DFT results

DFT-PBEsol gives LaRhGeO in #129 a volume of 17.9 Å³/atom.
PET-OMat-S+D3(BJ) (machine-learned potential) gives In5P2As3 in #119 a volume of 27.3 Å³/atom.
PET-OMat-S (machine-learned potential) predicts that KAuCl4 in P21/c has a volume of 31.3 Å³/atom. Experiment gives it a volume of 27.61 Å³/atom (diffraction).
PBEsol+D3(BJ) predicts that Cd2HgS3 in P3m1 has a volume of 24.5 Å³/atom.